Task: estimate the optB88-vdW result for CsCl-type TiNi.
Answer: c33 180 GPa, c44 43.5 GPa and c66 43.5 GPa
In experiments on it, the C44 is 40 GPa (B2).

Q: What does MS2 give for B33 HfPt?
A: The lattice constant a is 3.335 Å, the lattice parameter b is 10.223 Å and the unit cell dimension c is 4.263 Å.

Q: What does r2SCAN+D4 give for sellaite (MgF2) (remark: without LO-TO splitting)?
A: The highest optical phonon frequency at Γ is 522 1/cm.
As measured, it has a highest zone-centre phonon of 511.2 cm⁻¹ (rutile, single crystal, 300 K, Raman spectroscopy).

Task: estimate the vdW-DF3-opt2 result for CsCl-type TlI (Pm-3m).
Answer: lattice constant a 4.188 Å
As measured, TlI (Pm-3m) has a = 4.18 Å (CsCl type).

Task: estimate the DFT (PBE) result for YCl3 (C2/m).
Answer: formation energy per atom -2.35 eV/atom
Experiment gives it a formation enthalpy of -232.7 kcal/mol (CrCl3 type, 298 K).

Q: What does hybrid DFT (HSE06) give for L12 FePt3 (Pm-3m)?
A: The Fe spin magnetic moment ms is 3.86 Bohr magnetons and the Pt spin magnetic moment ms is 0.57 Bohr magnetons.
When it is measured, the ordered moment is 3.3 μB (Cu3Au type, for Fe, atomically ordered, neutron diffraction).

Task: estimate the HSE06+D3 result for Pt5Se4 (P21/c).
Answer: lattice constant a 6.537 Å, lattice parameter b 4.542 Å, unit cell dimension c 11.006 Å and β angle 101.76 deg
In experiments on it, a = 6.577, b = 4.61, c = 11.122 Å (X-ray diffraction, on the paper's own axes).

Task: estimate the PBE0 result for type-IX clathrate Ba6Ge25.
Answer: formation energy per atom -0.28 eV/atom

Task: estimate the DFT (LDA) result for rutile-type MgH2.
Answer: lattice constant a 4.428 Å and unit cell dimension c 2.973 Å
When it is measured, a = 4.503, c = 3.012 Å (α, rutile type).

Q: What does MS2 give for Cs2Hg3I8 (Cm)?
A: The formation energy per atom is -0.74 eV/atom.

Task: estimate the DFT (PBE) result for B1 KI.
Answer: transverse optical phonon frequency at the Γ point 87.8 1/cm
Experiment gives KI (Fm-3m) a zone-centre TO phonon of 2.94 THz, or 98.1 cm⁻¹ (NaCl type, infrared absorption).

Task: estimate the PBE+D3 result for ZnTe (F-43m).
Answer: electronic dielectric constant 8.88
In the lab, it shows an electronic permittivity of 7.28 (300 K).

Task: estimate the optB86b-vdW result for NbCo3 (P6_3mc).
Answer: magnetic moment 0.48 μ_B/atom
Experiment gives NbCo3 (C15, Fd-3m) a saturation moment per atom of 0.128 μB.

Q: What does vdW-DF3-opt2 give for SrMn2As2 (P-3m1)?
A: The atomic volume is 21.7 Å3/atom.

Task: estimate the revPBE+D3 result for Fe2Ge3 (P-4c2).
Answer: atomic volume 13.2 Å3/atom

Task: estimate the rVV10 result for Fe2SiO4 (Pnma).
Answer: atomic volume 11.0 Å3/atom
Measurements on it find a volume of 10.97 Å³/atom (293 K, diffraction).

Q: What does PBE+D3 give for rhombohedral CsGeBr3?
A: The formation energy per atom is -1.16 eV/atom.

Task: estimate the DFT (PBEsol) result for LuFe2O4 (R-3m).
Answer: atomic volume 11.8 Å3/atom
Experiment gives LuFe2O4 (R-3m) a volume of 12.34 Å³/atom (diffraction).

Task: estimate the vdW-DF3-opt2 result for KBiSe2 (R-3m).
Answer: formation energy per atom -0.82 eV/atom

Q: What does optB86b-vdW give for A15 Mo3Ga?
A: The formation energy per atom is -0.16 eV/atom.
Measurements on Mo3Ga (Pm-3n) find a formation enthalpy of -66.4 kJ/mol, or -0.172 eV/atom (powder, high-temperature direct synthesis calorimetry).

Task: estimate the GLLB-SC result for cubic Ag3PO4 (on the r2SCAN structure).
Answer: calculated energy gap 1.30 eV

Q: What does MS2 give for hexagonal CrSi2?
A: The atomic volume is 11.6 Å3/atom.
Measurements on it find a volume of 12.02 Å³/atom (diffraction).

Task: estimate the hybrid DFT (HSE06) result for InSb-I.
Answer: highest zone-centre mode frequency (LO/TO splitting included) 189 1/cm and longitudinal optical phonon frequency at the Γ point 189 1/cm
Experimentally, it has a zone-centre LO phonon of 193 cm⁻¹ (zincblende).

Task: estimate the DFT (r2SCAN) result for Ba2BiInSe5 (Cmc2_1).
Answer: calculated energy gap 1.44 eV
In the lab, it shows an optical gap of 1.4 eV (powder, 298 K, diffuse reflectance).

Task: estimate the r2SCAN+rVV10 result for cubic Laves phase MgCu2.
Answer: formation energy per atom -0.11 eV/atom
In experiments on MgCu2 (Fd-3m), the formation enthalpy is -33.55 kJ/mol (298 K).

Task: estimate the DFT (PBEsol) result for BaHgS2 (Pmc21).
Answer: atomic volume 27.1 Å3/atom
In the lab, it shows a volume of 27.86 Å³/atom (296 K, diffraction).

Q: What does BEEF-vdW give for B2 GdRh?
A: The magnetic moment is 3.50 μ_B/atom.
In the lab, GdRh (phase not stated) shows a saturation moment per atom of 3.3 μB (4.2 K).

Q: What does revTPSS give for RhGa3 (P42/mnm)?
A: The atomic volume is 17.0 Å3/atom.
Measurements on RhGa3 (Cmc21) find a volume of 15.56 Å³/atom (diffraction).

Q: What does SCAN give for monoclinic NaSbS2 (C2/c)?
A: The atomic volume is 23.8 Å3/atom.
When NaSbS2 (P-1) is measured, the volume is 23.95 Å³/atom (diffraction).

Task: estimate the an optimally tuned hybrid with spin-orbit coupling result for zinc-blende BeSe (on the r2SCAN structure).
Answer: calculated energy gap 4.02 eV
When BeSe (F-43m) is measured, the band gap is 4.3 eV (adamantine, 300 K).

Q: What does LAK give for BaGa4Se7 (Pc) (on the r2SCAN+rVV10 structure)?
A: The calculated energy gap is 2.51 eV.
Experimentally, BaGa4Se7 (Pc) has a band gap of 2.73 eV.

Q: What does DFT (PBEsol) give for CsVO3 (Pbcm)?
A: The lattice parameter b is 12.161 Å and the unit cell dimension c is 5.770 Å.
In experiments on it, a = 5.393, b = 12.249, c = 5.786 Å (diffraction, on the paper's own axes).